Calculated properties

## CGa6Ti2 in Fm-3m
PET-OMat-S (machine-learned potential) results
lowest ω_opt(Γ) (< 0 if imaginary): -185.3 cm⁻¹

## ordered Sn0.125Ge0.125Si0.75 in P-42m, +2.25% [110] uniaxial strain, lateral dimensions fixed
DFT (PBE) results
lowest ω_opt(Γ) (< 0 if imaginary): 85.97 cm⁻¹

## CHf3N4Zr2 in Immm
MACE-MPA-0 (machine-learned potential) results
lowest ω_opt(Γ) (< 0 if imaginary): 102.7 cm⁻¹

## GaN4Sc2Y in I4/mmm
PET-OMat-S (machine-learned potential) results
lowest ω_opt(Γ) (< 0 if imaginary): -166.1 cm⁻¹

## 2H-Si0.5Ge0.5, uniaxial strain ∥ [1-100]: -2.25%
r2SCAN meta-GGA results
lowest ω_opt(Γ) (< 0 if imaginary): 75.55 cm⁻¹

## F3Hg3N in Pm-3m
PET-MAD-S 1.6 (machine-learned potential) results
lowest ω_opt(Γ) (< 0 if imaginary): 31.76 cm⁻¹

## O5TiW in Amm2
PET-OMat-S (machine-learned potential) results
lowest ω_opt(Γ) (< 0 if imaginary): -362.9 cm⁻¹

## Pt2Ni2SiGe3 in Pm
PET-OMat-S (machine-learned potential) results
lowest ω_opt(Γ) (< 0 if imaginary): 77.55 cm⁻¹

## rhombohedral trinickel diselenide, (0001) in-plane biaxial strain of -1.5%
CHGNet 0.3.0 (machine-learned potential) results
lowest ω_opt(Γ) (< 0 if imaginary): 97.52 cm⁻¹

## TaVS5 in I4mm
DFT-LDA results
lowest ω_opt(Γ) (< 0 if imaginary): -61.49 cm⁻¹

## As4Mn4NaSc in C2/m
MACE-MPA-0 (machine-learned potential) results
lowest ω_opt(Γ) (< 0 if imaginary): -47.47 cm⁻¹

## NbSi4VZr2 in Pmmm
PET-MAD-S 1.6 (machine-learned potential) results
lowest ω_opt(Γ) (< 0 if imaginary): -139.3 cm⁻¹

## Ge2NiZr in Immm
PET-OMat-S (machine-learned potential) results
lowest ω_opt(Γ) (< 0 if imaginary): -57.02 cm⁻¹

## GeS (germanium monosulfide) in R3m
RPBE results
remark: doubtful: it relaxed to a cell whose proportions differ from the given one's by over 8%
lowest ω_opt(Γ) (< 0 if imaginary): 137.3 cm⁻¹

## IrSi8Ti4W3 in Pm
PET-MAD-S 1.6 (machine-learned potential) results
remark: doubtful: it relaxed to a cell whose proportions differ from the given one's by over 8%
lowest ω_opt(Γ) (< 0 if imaginary): 69.64 cm⁻¹

## zinc-blende AlP in F-43m, +2.4% biaxial strain in the (110) plane
DFT (PBE) results
lowest ω_opt(Γ) (< 0 if imaginary): 402.1 cm⁻¹

## CNNbZr in P4/mmm, -1.5% [001] uniaxial strain, lateral dimensions fixed
DFT (PBEsol) results
lowest ω_opt(Γ) (< 0 if imaginary): 207.6 cm⁻¹

## double perovskite Ba2ScNbO6 in Fm-3m
DFT (PBEsol) results
lowest ω_opt(Γ) (< 0 if imaginary): 85.48 cm⁻¹
direction-averaged optical dielectric constant: 5.252
static refractive index n(0) averaged over directions: 2.292
refractive index difference n_e − n_o: 0.000

## ordered In0.5Ga0.5Sb in P3m1
DFT-LDA results
lowest ω_opt(Γ) (< 0 if imaginary): 31.82 cm⁻¹

## parascandolaite (potassium magnesium fluoride)
DFT (PBEsol) results
lowest ω_opt(Γ) (< 0 if imaginary): 147.5 cm⁻¹
direction-averaged optical dielectric constant: 2.097
static refractive index n(0) averaged over directions: 1.448
refractive index difference n_e − n_o: 0.000
measured: electronic permittivity 1.85 (single crystal, infrared reflectivity at room temperature), refractive index 1.404 (powder, at 589 nm, grain immersion)

## MoReSe8W2 in Pmm2
GFN1-xTB (tight binding) results
remark: doubtful: it relaxed to a cell whose proportions differ from the given one's by over 8%
lowest ω_opt(Γ) (< 0 if imaginary): 18.70 cm⁻¹

## CoSiTi in P-62m
SevenNet-0 (machine-learned potential) results
lowest ω_opt(Γ) (< 0 if imaginary): 106.2 cm⁻¹

## Ba2O6TeZn in Fm-3m, (001) in-plane biaxial strain of -1%
DFT (PBEsol) results
lowest ω_opt(Γ) (< 0 if imaginary): 98.61 cm⁻¹

## ClISr in F-43m
MACE-MPA-0 (machine-learned potential) results
lowest ω_opt(Γ) (< 0 if imaginary): 82.79 cm⁻¹